Calculated properties

ZrSeTe (space group P3m1), 2D sheet, 5-layer-thick film by r2SCAN+D3(BJ) → theoretical band gap 0.00 eV
Fe2Co3 (001) (space group I4/mmm), d_slab = 14.2 Å by DFT (PBE) → net magnetic moment 2.11 μB/atom
HfTaO4 (101) (space group P4/mmm), d_slab = 5.8 Å by DFT (PBEsol) → density of states within about 0.2 eV of the Fermi level 0.699 states/eV per atom
Ti2CrN3 (space group P-3m1), W substituting for Cr, 1 in 4 by DFT (PBEsol) → lattice constant a 2.964 Å, lattice constant c 7.205 Å, mean distance from the doped site to its 6 nearest neighbours 2.101 Å, change in volume per atom 1.628 %
In3GaAlPAs4 (space group Cm) by vdW-DF → hole mass (harmonic mean over directions) 0.081 m_e
L1₁-ordered PtCu by DFT (PBE) → formation energy -0.16 eV/atom
LuYO3 (space group P3m1), calcium dopant on a lutetium site, site fraction 1/6 by WC (remark: doubtful) → net spin moment of the cell 0.011 μB, largest spin moment on one atom 0.001 μB
WTe2 (space group Pmn21), sheet, 2 layers by vdW-DF2 → work function 4.60 eV; vs experiment: WTe2 (Pmn21): work function = 4.9 eV ((001) face, laser ARPES)
HfZr2Ti3N6 (space group P3m1), oxygen dopant on a nitrogen site (site 2 of 6), x_O = 16.7% by DFT (PBE) → lattice constant a 3.128 Å, lattice constant c 15.39 Å, mean distance from the doped site to its 6 nearest neighbours 2.299 Å, change in volume per atom 0.479 %
H3OCl, S substituting for O in a sheet, 1 in 4 by HSE06 hybrid DFT (remark: doubtful) → electron affinity 1.76 eV
CrGeTe2 (space group P-3m1) by DFT (PBE) (remark: without LO-TO splitting) → highest zone-center phonon frequency 169 cm-1
Pb2CGe (space group R3m), (11-20) surface, 4.1 Å film by DFT (PBE) → mean distance to the nearest neighbour 2.365 Å, distance between the film's outermost nuclei 3.325 Å, shortest distance between two atoms 2.220 Å
Ta2O5 (space group Cmmm), nitrogen dopant on an oxygen site (site 1 of 3), x_N = 10% by WC → theoretical widest gap near the Fermi level 0.804 eV, theoretical gap between filled and empty levels 0.463 eV; vs experiment: undoped Ta2O5 (Amm2): band gap = 4.0 eV (powder, diffuse reflectance)
TaGe2, (0001) film, about 9 Å thick by r2SCAN meta-GGA → work function 4.42 eV
ZrTiO4 (space group Pmn21), (100) surface, 7.8 Å film by DFT (PBE) (remark: doubtful: it includes the strain energy of another functional's geometry) → surface energy 0.41 J/m2
Mg3ZnO4 (space group C2/m), neutral zinc-site vacancy, 32-atom supercell by AM05 (remark: doubtful: the moment doesn't fit the electron count, so bands are partly filled on this k-mesh) → net spin moment of the cell 1.76 μB, largest spin moment on one atom 0.128 μB
Ti2S3Se (space group P3m1), neutral S vacancy (site 1 of 3), 24-atom cell, from the pure elements by PET-OMat-S (machine-learned potential) (remark: doubtful: it includes the strain energy of another functional's geometry) → formation energy 2.18 eV
Mg2Cd2SeTe3 (space group C2) by MACE-MPA-0 (machine-learned potential) → shear modulus (Hill average) 12.90 GPa, Young's modulus (Hill average) 34.47 GPa, Poisson's ratio (Hill average) 0.336
Co2CuAl, (001) thin film, slab thickness of about 8 Å, indexed in the ordered cell, Al atoms nearest the surface replaced with Ti by DFT (PBEsol) → density of states within about 0.2 eV of the Fermi level 1.083 states/eV per atom, spin polarisation near the Fermi level -39.56 %, largest spin moment on one atom 1.117 μB
BeZnCdTe3 (space group Cc) by DFT (PBE) → theoretical band gap 1.65 eV
tetragonal CsAuCl3 perovskite by DFT (PBEsol) → theoretical widest gap near the Fermi level 1.183 eV, theoretical gap between filled and empty levels 0.488 eV
TaC, (001) thin film, t ≈ 11 Å, outermost Ta atoms replaced with Nb by BLYP → work function 3.32 eV
WN (space group P63mc) by r2SCAN meta-GGA → density of states within about 0.4 eV of the Fermi level 0.633 states/eV per atom
Ga6As5Sb (space group R3) by PET-OMAD-S (machine-learned potential) → shear modulus (Hill average) 35.32 GPa, Young's modulus (Hill average) 88.47 GPa, elastic constant C11 110.5 GPa, elastic constant C12 40.83 GPa, elastic constant C13 25.11 GPa, elastic constant C33 132.9 GPa
BaAgAs (space group P63/mmc), (11-20) surface, 6.8 Å film by r2SCAN meta-GGA → ionization energy 3.66 eV
Na2PdC2 (space group P-3m1), gallium dopant on a carbon site, ε_biaxial = -2%, strain plane (0001) in the ordered-cell basis, doping level 1/12 by DFT (PBEsol) → net spin moment of the cell 0.999 μB, largest spin moment on one atom 0.253 μB
Na3Li3Cl4Br2 (space group C2/m) by DFT (PBEsol) → formation energy -1.77 eV/atom
rock salt GdN (001), d_slab = 4.9 Å by DFT (PBEsol) (remark: doubtful: it includes the strain energy of another functional's geometry) → surface energy 0.91 J/m2
Cu2InGaO4 (10-10) (space group P-3m1), d_slab = 13.6 Å by DFT (PBEsol) → theoretical band gap 0.38 eV
HfZrO4 (space group Pban), yttrium dopant on a hafnium site, site fraction 1/4 by DFT-LDA (remark: doubtful: the moment doesn't fit the electron count, so bands are partly filled on this k-mesh) → net spin moment of the cell 0.852 μB, largest spin moment on one atom 0.066 μB
BN (space group P-6m2), 2D sheet, 2-layer-thick film by r2SCAN meta-GGA (remark: doubtful) → electron affinity 1.02 eV; vs experiment: BN (cubic, F-43m): electron affinity = -0.3 eV
SrRuO3 (space group Cmcm), neutral oxygen-site vacancy (4-fold site), 30-atom supercell by DFT-LDA → largest shift of a host atom 0.090 Å